Calculated properties

Crystal & Symmetry & Case & Method & Remark & Calculated band gap [eV] & observed \\
\hline
C6H10Cl4N4Sn & P-1 & - & mTASK & - & 2.57 & - \\
Hg$_3$Zn$_5$S$_5$Se$_3$ & P3m1 & - & HSE12 & - & 0.99 & - \\
C$_8$O$_4$Te$_2$ & Pnnm & +1% equibiaxial strain in (001) & PBEsol+D3(BJ) & - & 0.99 & - \\
Fe2TeSeS2 & Pm & +1% biaxial strain in the (100) plane & PBEsol & - & 0.00 & - \\
Hf$_3$Pt$_2$S$_7$Se$_3$ & P3m1 & - & rev-vdW-DF2 & doubtful: two programs disagree under rev-vdW-DF2 & 0.12 & - \\
ordered Mg$_{0.5}$Zn$_{0.5}$Se & Fdd2 & - & r2SCAN & - & 2.59 & - \\
YCuW2O8 & P-1 & - & r2SCAN & - & 1.26 & - \\
Cs$_2$LiYI$_6$ & Fm$\bar{3}$m & - & B1WC & - & 3.99 & - \\
Au$_2$Ag$_6$Bi & Immm & under +0.75% shear between [100] and [001] & r²SCAN+SOC & - & 0.00 & - \\
6R-tantalum diselenide & - & -1% equibiaxial strain in (0001) & HSE06+D3(BJ) & - & 0.00 & unstrained TaSe2 (P63/mmc): band gap 0 eV (a metal, no gap) \\
D03 triiron silicide & - & +2.4% uniaxial deformation along [001], cell otherwise fixed & HSE06 & - & 0.00 & unstrained Fe3Si (Fm-3m): band gap 0 eV (metallic, no gap) \\
In2Te2ClBr & Cm & - & HSE06+D3 & - & 2.18 & - \\
rhombohedral potassium niobate & - & - & HSE06 & - & 3.90 & - \\
Mo3IrN & Pm-3m & - & HSE06 & - & 0.00 & - \\
Si2H2Cl4 & P21/c & on the lattice of Ge2H2Cl4 & r²SCAN+rVV10 & - & 4.91 & - \\
C$_{22}$H$_{18}$B$_2$ & P2$_1$/c & P = 2 GPa & LDA & - & 1.90 & - \\